Calculated properties

| Formula | Space group | Method | Remark | Volume per atom [Å3/atom] | measured |
|---|---|---|---|---|---|
| NbCr2Mn3Ru6 | C2/m, monoclinic | PBEsol | - | 13 | - |
| BaCaPdAg | C2 | r²SCAN+D3(BJ) | - | 28 | - |
| Pt3Cu2 | R-3m, rhombohedral | MEAM (force field) | - | 14 | - |
| CaPb2O5 | P-1, triclinic | r²SCAN | - | 15 | - |
| Ga2NbPO8 | P-4, tetragonal | PET-OMAD-S (machine-learned potential) | - | 18 | - |
| YPt2Ge | P6_3/mmc, hexagonal | PET-OMat-S (machine-learned potential) | - | 19 | - |
| ordered Mg0.25Cd0.25Zn0.5Te | Fmm2, orthorhombic | MACE-MPA-0 (machine-learned potential) | - | 33 | - |
| Hg2Mg4SSe5 | Cm | PET-OMAD-S (machine-learned potential) | - | 26 | - |
| Ba3BiAsS8 | P3m1 | r²SCAN | - | 29 | - |
| Sc2Au3Ag | P4mm, tetragonal | PET-OMAD-S (machine-learned potential) | - | 18 | - |
| Ti4GeN2O | Amm2, orthorhombic | HSEsol | - | 11 | - |
| ordered Nb2MoSi1.5Ge0.5 | Amm2, orthorhombic | r²SCAN | - | 16 | - |
| Hf3Fe2Cu | P4/mmm, tetragonal | r²SCAN+rVV10 | - | 16 | - |
| Ti6Mo2AlCo3 | Cmmm, orthorhombic | PET-OMat-S (machine-learned potential) | - | 15 | - |
| PbCdSn2SeS3 | Cm | LDA | - | 24 | - |
| ordered CuSe0.5Te0.5 | I-42d, tetragonal | r²SCAN | - | 22 | - |
| BaSrSi3 | Amm2, orthorhombic | PET-OMat-S (machine-learned potential) | - | 26 | - |
| In3Sn | I4/mmm, tetragonal | MACE-MPA-0 (machine-learned potential) | doubtful: it relaxed to a cell whose proportions differ from the given one's by over 8% | 27 | - |
| PdRhAg | P2/m, monoclinic | PBEsol | - | 15 | - |
| Mn3Ge | Pm-3n, cubic | r²SCAN | doubtful | 15 | - |
| ordered Ba1.5Sr0.5ZrS2Te2 | Amm2, orthorhombic | PBEsol | - | 30 | - |
| GeSe (germanium selenide) | Imm2, orthorhombic | r²SCAN | - | 26 | GeSe (Pnma): volume = 22.91 Å³/atom (diffraction) |
| HgHfTiAg | Cmm2, orthorhombic | MACE-MPA-0 (machine-learned potential) | - | 20 | - |
| CaSb | P63/mmc | BEEF-vdW | - | 33 | - |